Calculated properties

According to optPBE-vdW, a neutral missing Ge atom (site 3 of 6) in ordered Sn₀.₂₅Si₀.₂₅Ge₀.₅ (#25) (32-atom supercell) has a largest single-site spin moment (m_max) of 0.000 μB. According to DFT-PBEsol, a Ge dopant on an O site (2-fold site) in VMoO₅ (#85) (1 of 20 replaced) (remark: doubtful) has a largest single-site spin moment (m_max) of 1.638 μB. At the DFT-r2SCAN level, a neutral Kr interstitial in Sr2FeO3 (Immm) (30-atom cell) shows a largest single-site spin moment (m_max) of 3.482 μB. At the MS0 level, K2FeGeTe4 (I-42m) shows a largest single-site spin moment (m_max) of 3.396 μB. At the rSCAN level, HfVO₄ (#26) shows a largest single-site spin moment (m_max) of 1.042 μB. At the DFT-HSE06 level, a neutral missing Sr atom in SrTaNO₂ (#99) (30-atom supercell) shows a largest single-site spin moment (m_max) of 0.506 μB. At the MS-PBEl level, NdTlMo₂O₈ (#126) shows a largest single-site spin moment (m_max) of 2.658 μB. At the PBEsol+U level, Cs2MgMnF6 (P4/mmm) shows a largest single-site spin moment (m_max) of 4.264 μB and a hole eff. mass (directional harmonic avg.) of 1.797 m₀. According to DFT-PBEsol, Ba₃HfFe₂O₉ (#164) (remark: doubtful: the moment doesn't fit the electron count, so bands are partly filled on this k-mesh) has a largest single-site spin moment (m_max) of 2.995 μB. At the r2SCAN+D3(BJ) level, a Sb dopant on a Se site in CsHSe (#160) (1 of 16 replaced) (remark: doubtful: the result may have an error that comes from the set-up or the analysis) shows a largest single-site spin moment (m_max) of 0.066 μB. At the DFT-r2SCAN level, the (100) surface of Cs4RuO4 (I4/m) (17.0 Å film) (remark: not the ground state) shows a largest single-site spin moment (m_max) of 1.151 μB. According to DFT-r2SCAN, CuPbF₆ (#2) has a largest single-site spin moment (m_max) of 0.837 μB. At the DFT-r2SCAN level, substitutional Co in bcc Au (with 6.25% cobalt) shows a largest single-site spin moment (m_max) of 2.115 μB. At the HSE12 level, the (100) facet of CsCaMnCl₆ (#5) (13.8 Å slab) shows a largest single-site spin moment (m_max) of 3.890 μB. At the DFT-r2SCAN level, melilite-type Be₂Pr₂GeO₇ (remark: not the ground state) shows a largest single-site spin moment (m_max) of 1.919 μB. According to DFT-r2SCAN, CuMoO₄-III (remark: not the ground state) has a largest single-site spin moment (m_max) of 0.686 μB. According to LAK, a neutral missing Li atom (next to 4 Li and 4 Mg) in Li₂MgSi (#216) (64-atom supercell) has a largest single-site spin moment (m_max) of 0.034 μB. At the DFT-HSE06 level, the (11-20) facet of SrFeO₆I (#149) (5.2 Å slab) (remark: not the ground state; doubtful: two programs disagree under PBEsol) shows a largest single-site spin moment (m_max) of 2.318 μB. At the r2SCAN+D3(BJ) level, Ba₂LaRuO₆ (#148) (remark: not the ground state) shows a largest single-site spin moment (m_max) of 1.815 μB. Experiment gives Ba2LaRuO6 (P-1) an ordered moment of 1.96 μB (powder, for Ru, neutron diffraction). According to DFT-r2SCAN, Cl substituting for O (3-fold site) in CsOsNO3 (Pnma) (1 in 12) (remark: doubtful) has a largest single-site spin moment (m_max) of 0.313 μB. According to r2SCAN+D3(BJ)-ATM, the (11-20) facet of FrOsF₆ (#148) (4.0 Å slab) has a largest single-site spin moment (m_max) of 1.666 μB. At the DFT-HSE06 level, a neutral missing Mn atom (site 1 of 2) in SrMnBi₂ (#5) (32-atom supercell) shows a largest single-site spin moment (m_max) of 4.246 μB. At the HISS level, Sr₂Ir₂O₇ (#227) shows a largest single-site spin moment (m_max) of 1.066 μB. According to DFT-PBEsol, K2MnHgCl6 (P-1) (remark: not the ground state) has a largest single-site spin moment (m_max) of 4.331 μB.